Simulation summary

crystal; symmetry; theory; volume [Å³/atom]; lab value
orthorhombic GeSi5; Imm2; GFN1-xTB (tight binding); 22.4; -
BiSbS3; Cm; PET-OMat-S+D3(BJ) (machine-learned potential); 24.3; -
monoclinic Cr2VAs2I2; C2/m; SevenNet-l3i5 (machine-learned potential); 23.8; -
aluminum arsenide; -; GGA-PBE; 23.5; volume 22.67 Å³/atom (diffraction)
cubic lithium iodide; Fm-3m; PBEsol+D3; 25.3; volume 27.00 Å³/atom (diffraction)
monoclinic Sc5InN6; C2/m; PET-MAD-S 1.6 (machine-learned potential); 11.5; -
cubic ordered CdSe0.75S0.25; P-43m; PET-OMat-S (machine-learned potential); 28.9; -
tetragonal ordered Sc0.5In0.5N; P4/mmm; PET-MAD-S 1.6 (machine-learned potential); 12.0; -
orthorhombic HfSn3O8; Immm; r²SCAN; 12.2; -
rhombohedral ordered WSe0.25S1.75; R3m; PET-MAD-S 1.6+D3(BJ) (machine-learned potential); 18.2; -
hexagonal ordered Ge1.5Si1.5N4; P-6; GGA-PBEsol; 11.5; -
In3GaSe4; I422; PET-OMat-S (machine-learned potential); 27.8; -
Li2TiF6; P42/mnm; SevenNet-l3i5 (machine-learned potential); 11.2; volume 10.64 Å³/atom (diffraction)
rhombohedral Sn2AsI; R-3m; DFT-LDA; 28.7; -
monoclinic ordered K0.5Na0.5AgSe; Cm; GGA-PBE; 27.6; -
monoclinic Ti2AsPCl2; Pm; PET-MAD-S 1.6+D3(BJ) (machine-learned potential); 20.3; -